Computed values

Calculations on a neutral H interstitial in ZrTiMoIr (F-43m) (32-atom cell) with MS-B86bl yield a DOS within ~0.4 eV of E_F of 0.692 states/eV per atom. With PBEsol, we obtain for a neutral vacant tellurium site in tetragonal ScAsTe (P4/nmm) (24-atom supercell) (remark: doubtful) a DOS within ~0.4 eV of E_F of 0.271 states/eV per atom. With PBEsol, we obtain for Fe3Ge (Pm-3m) a DOS within ~0.4 eV of E_F of 0.932 states/eV per atom, a spin polarization around the Fermi energy of -52.18 % and a maximum atom-resolved spin moment of 2.120 μB. Experiment gives it an ordered moment of 2.2 μB (for Fe, by magnetisation measurements). Calculations on a neutral titanium-on-tellurium antisite defect (site 6 of 7) in trigonal Zr3TiSeTe7 (P3m1) (36-atom supercell) with MS-PBEl yield a DOS within ~0.4 eV of E_F of 0.556 states/eV per atom.